Simulation summary

Compound  Space group  System  Theory  Remark  Maximum zone-center phonon frequency (no LO-TO splitting) [cm⁻¹]  expt.
Ni$_3$Co$_2$  No. 15  -  MACE-MPA-0 (machine-learned potential)  without LO-TO splitting  281  -
HfNbSnS$_6$  No. 146  -  rVV10  without LO-TO splitting  338  -
Al4P3As  R3m  on the lattice of Ga4P3As  GGA-PBEsol  without LO-TO splitting  462  -
WMoS3Se  -  sheet, -1% uniaxial strain in its plane, at right angles to a shortest lattice vector  HSE  without LO-TO splitting  463  -
WRu$_8$  No. 139  -  MACE-MPA-0 (machine-learned potential)  without LO-TO splitting  182  -
SnAs$_2$O$_7$  No. 176  -  SevenNet-0+D3(BJ) (machine-learned potential)  without LO-TO splitting  1008  -
Ca$_2$Ag$_2$ZrSe$_4$S  No. 8  -  SevenNet-0 (machine-learned potential)  without LO-TO splitting  264  -
TiV$_5$  No. 65  -  GGA-PBEsol  without LO-TO splitting  269  -
ordered Ta$_{0.5}$Nb$_{0.5}$As  No. 44  ε$_{biax}$ = +2.4% in the (001) plane  GGA-PBEsol  without LO-TO splitting  261  -
GaBPAs  No. 160  ε$_{biax}$ = +1.2% in the (0001) plane  HSE  without LO-TO splitting  729  -
CClN  No. 59  at a pressure of 3 GPa  PBEsol+D3(BJ)  without LO-TO splitting  2225  CClN (Pmmn) at ambient pressure: highest zone-centre phonon 2210 cm⁻¹ (polycrystal, 78 K, Raman)
Zr$_8$FeCoZn$_2$  No. 139  -  r²SCAN  without LO-TO splitting  228  -
Hg$_2$SiSe$_4$  No. 121  -  GGA-PBEsol  without LO-TO splitting  413  -
CsIBr2  P63/mmc  -  WC  without LO-TO splitting  208  -
TaWCoAl$_6$  No. 3  -  PET-OMat-S (machine-learned potential)  without LO-TO splitting  414  -
Au$_5$Al  No. 59  -  MACE-MPA-0 (machine-learned potential)  without LO-TO splitting  240  -
TiFe2Al  P4/mmm  -1.5% biaxial strain in the (100) plane  GGA-PBEsol  without LO-TO splitting  388  -
Al2SSeTe  Cm, #8  -  vdW-DF2  without LO-TO splitting  382  -
TiMn4In  F-43m  -  PET-OMat-S (machine-learned potential)  without LO-TO splitting  313  -
Sr$_3$Sc$_3$Ge$_2$NbO$_{14}$  No. 150  -  MACE-MPA-0 (machine-learned potential)  without LO-TO splitting  735  -
VCoFe  No. 129  -  MACE-MPA-0 (machine-learned potential)  without LO-TO splitting  234  -
V$_4$CrCo$_3$  No. 123  -  PET-OMat-S (machine-learned potential)  without LO-TO splitting  315  -
RuPdSi  P4/nmm  -  GGA-PBEsol  without LO-TO splitting  413  -
MgCdZn$_2$Se$_4$  No. 121  -  MACE-MPA-0 (machine-learned potential)  without LO-TO splitting  274  -
C$_6$H$_{15}$Cl$_3$CuN$_2$O  No. 33  -  CHGNet 0.3.0+D3(BJ) (machine-learned potential)  without LO-TO splitting  3268  -
MgCl$_2$  -  two-dimensional (2D) nanosheet, ε$_{biax}$ = +1% in plane  r²SCAN  without LO-TO splitting  392  -
CsLaS2  R-3m  -0.8% biaxial strain in the (11-20) plane  GGA-PBEsol  without LO-TO splitting  241  -
Mg2Cd3AuCu2  C222  -  GGA-PBEsol  without LO-TO splitting  274  -
Ti$_2$Al$_3$Co$_3$  No. 166  -  EAM (force field)  without LO-TO splitting  357  -
rock-salt ScN  No. 225  -  MACE-MPA-0 (machine-learned potential)  without LO-TO splitting  288  ScN (Fm-3m): highest zone-centre phonon 340.7 cm⁻¹ (film, spectroscopic ellipsometry)
Zr$_5$Zn$_2$C$_3$  No. 166  -  GGA-PBEsol  without LO-TO splitting  593  -
Ta$_6$VCrMn$_8$  No. 139  -  GGA-PBEsol  without LO-TO splitting  320  -